DFT results

compound  symmetry  case  lab value  functional  result
Ge4Mo2Si4TaW  Imm2, #44  -  -  GGA-PBE  lattice parameter a 4.666 angstrom; b lattice parameter 9.330 angstrom; c-axis lattice parameter 8.151 angstrom; calculated density 8.982 g/cc; mean nearest-neighbor separation 2.667 angstrom; minimum first-shell distance around Ge 2.662 angstrom
PtCu3Al6  Pm  -1% uniaxial strain along [001]  -  GGA-PBEsol  lattice parameter a 5.028 angstrom; b lattice parameter 4.169 angstrom; c-axis lattice parameter 7.095 angstrom; calculated density 6.114 g/cc; mean nearest-neighbor separation 2.468 angstrom; minimum first-shell distance around Pt 2.481 angstrom
Hf2KLaO6  P4/mmm, #123  at 3 GPa  -  GGA-PBEsol  lattice parameter a 4.040 angstrom; c-axis lattice parameter 8.184 angstrom; calculated density 7.843 g/cc; mean nearest-neighbor separation 2.185 angstrom; minimum first-shell distance around Hf 2.024 angstrom; maximum distance from Hf to its first-shell neighbors 2.068 angstrom
rock salt hafnium mononitride  -  -  a = 4.54 Å (rock-salt), density 13.84 g/cm³ (fcc, theoretical density)  GGA-PBEsol  lattice parameter a 4.497 angstrom; calculated density 14.06 g/cc; mean nearest-neighbor separation 2.248 angstrom
Pd2Ni2GeSi3  Pm  +1.5% uniaxial strain along [001]  -  GGA-PBE  lattice parameter a 5.469 angstrom; b lattice parameter 3.412 angstrom; c-axis lattice parameter 6.053 angstrom; calculated density 7.162 g/cc; mean nearest-neighbor separation 2.362 angstrom; minimum first-shell distance around Ge 2.427 angstrom
La2InAl2Sb  Imm2  -3% biaxial strain in the (001) plane  -  GGA-PBEsol  lattice parameter a 4.326 angstrom; b lattice parameter 4.361 angstrom; c-axis lattice parameter 16.04 angstrom; calculated density 6.236 g/cc; mean nearest-neighbor separation 2.815 angstrom; minimum first-shell distance around Al 2.537 angstrom
orthorhombic perovskite strontium zirconium oxide  Pnma, #62  -  a = 5.817, b = 8.205, c = 5.796 Å (quoted experiment, on the paper's own axes), density 5.48 g/cm³  GGA-PBEsol  lattice parameter a 5.821 angstrom; b lattice parameter 8.172 angstrom; c-axis lattice parameter 5.766 angstrom; calculated density 5.493 g/cc; mean nearest-neighbor separation 2.176 angstrom; shortest Zr–X distance (X any atom) 2.094 angstrom
MoS4Sn  Imma, #74  -  -  GGA-PBE  lattice parameter a 6.706 angstrom; b lattice parameter 7.732 angstrom; c-axis lattice parameter 10.78 angstrom; calculated density 4.073 g/cc; mean nearest-neighbor separation 2.449 angstrom
GeNiPtSi  P4mm, #99  -  -  GGA-PBE  lattice parameter a 3.370 angstrom; c-axis lattice parameter 5.000 angstrom; calculated density 10.37 g/cc; mean nearest-neighbor separation 2.462 angstrom; minimum first-shell distance around Ge 2.487 angstrom; maximum distance from Ge to its first-shell neighbors 2.514 angstrom
B2Rh6Sn5  P-62m, #189  -  a = 6.548, c = 5.573 Å (diffraction)  GGA-PBEsol  lattice parameter a 6.580 angstrom; c-axis lattice parameter 5.548 angstrom; calculated density 9.839 g/cc; mean nearest-neighbor separation 2.377 angstrom; minimum first-shell distance around Sn 2.658 angstrom; maximum distance from Sn to its first-shell neighbors 2.854 angstrom
Al3As3Ga2P2  Imm2, #44  -  -  GGA-PBEsol  lattice parameter a 3.952 angstrom; b lattice parameter 3.952 angstrom; c-axis lattice parameter 27.92 angstrom; calculated density 3.863 g/cc; mean nearest-neighbor separation 2.413 angstrom
As2In4PSb  Pmm2, #25  +1.2% equibiaxial strain in (001)  -  GGA-PBEsol  lattice parameter a 4.393 angstrom; b lattice parameter 8.822 angstrom; c-axis lattice parameter 6.044 angstrom; calculated density 5.402 g/cc; mean nearest-neighbor separation 2.627 angstrom; minimum first-shell distance around In 2.557 angstrom
hexagonal Co2Ge  P63/mmc  -  a = 3.917, c = 5.045 Å (NiAs type), density 8.91 g/cm³ (hexagonal)  GGA-PBE  lattice parameter a 3.995 angstrom; c-axis lattice parameter 5.000 angstrom; calculated density 9.152 g/cc; mean nearest-neighbor separation 2.371 angstrom
3R-calcium disilicide  R-3m, #166  -  a = 3.825, c = 15.882 Å (3-layer polytype, powder X-ray diffraction); CaSi2 (C12, R-3m): density 2.5 g/cm³  GGA-PBEsol  lattice parameter a 3.809 angstrom; c-axis lattice parameter 15.66 angstrom; calculated density 2.435 g/cc; mean nearest-neighbor separation 2.622 angstrom; minimum first-shell distance around Si 2.405 angstrom; maximum distance from Si to its first-shell neighbors 2.405 angstrom
C5GeSi4  I-4m2, #119  +1.6% equibiaxial strain in (001)  -  GGA-PBE  lattice parameter a 3.178 angstrom; c-axis lattice parameter 21.86 angstrom; calculated density 3.686 g/cc; mean nearest-neighbor separation 1.921 angstrom; minimum first-shell distance around Ge 1.982 angstrom; maximum distance from Ge to its first-shell neighbors 1.982 angstrom
CuNa2O4Sb  P-6m2, #187  -  -  GGA-PBE  lattice parameter a 3.618 angstrom; c-axis lattice parameter 10.12 angstrom; calculated density 4.273 g/cc; mean nearest-neighbor separation 2.078 angstrom